Computed values

CaNb2O6 (P42/mnm), -3.6% biaxial strain in the (001) plane by PW91 -> hole mass (harmonic mean over directions) 2.322 m_e
InAlO<sub>3</sub> (R3c), using the InGaO<sub>3</sub> cell parameters by DFT (PBEsol) -> calculated band gap 2.0 eV
ordered InP<sub>0.8</sub>As<sub>0.2</sub> (R3m) by DFT (PBEsol) -> volume 26 Å³/atom
ilmenite cadmium titanate (R-3) by DFT (PBEsol) -> static permittivity 22; vs observed: static permittivity = 27 (powder, in the basal plane, infrared reflectance)
B2 MgSc (Pm-3m) by DFT (PBE) -> elastic constant C44 54.18 GPa, Drude plasma energy (mean over directions) 4.268 eV, resistivity times mean free path, ρλ (mean over directions) 10.04 10⁻¹⁶ Ω m², Poisson's ratio (Hill average) 0.253, longitudinal speed of sound in a polycrystal 6.016 km/s, transverse speed of sound in a polycrystal 3.458 km/s
titanium orthosilicate (TiSiO<sub>4</sub>) (Pmma) by DFT (PBE) -> volume 21 Å³/atom
ordered Mg<sub>0.2</sub>Zn<sub>0.8</sub>O (R-3m), biaxially strained by -0.5% in the (0001) plane by rigid-ion Morse (force field) -> volume 9 Å³/atom
beta′-ZnAg (Pm-3m) by PET-OMat-S (machine-learned potential) -> shear modulus (Hill average) 20.40 GPa, Young's modulus (Hill average) 56.69 GPa, elastic constant C11 89.82 GPa, elastic constant C12 83.38 GPa, elastic constant C44 53.53 GPa, Poisson's ratio (Hill average) 0.390; vs observed: C11 = 101.9 GPa (ultrasonic pulse-echo data of Matsuo 1980), C44 = 54.8 GPa (ultrasonic pulse-echo data of Matsuo 1980)
TaNb3AsP3 (Pmm2), -1.5% uniaxial strain along [100] by DFT (PBEsol) (remark: doubtful) -> density of states within about 0.2 eV of the Fermi level 0.130 states/eV per atom
MgCdZn2Te4 (Cm), +0.75% biaxial strain in the (001) plane by DFT (PBE) -> calculated band gap 1.1 eV
3R-molybdenum disulfide by rVV10 -> lattice constant a 3.218 Å, lattice constant c 18.52 Å, density 4.800 g/cm³, mean distance to the nearest neighbour 2.435 Å; vs observed: a = 3.166 Å (3R-MoS2 type), density = 5.0098 g/cm³ (3R, single crystal)
Ge<sub>3</sub>C (P-4m2) by PET-OMAD-S (machine-learned potential) -> shear modulus (Hill average) 57.16 GPa, Young's modulus (Hill average) 144.8 GPa, elastic constant C11 169.9 GPa, elastic constant C12 61.33 GPa, elastic constant C13 74.78 GPa, elastic constant C33 170.5 GPa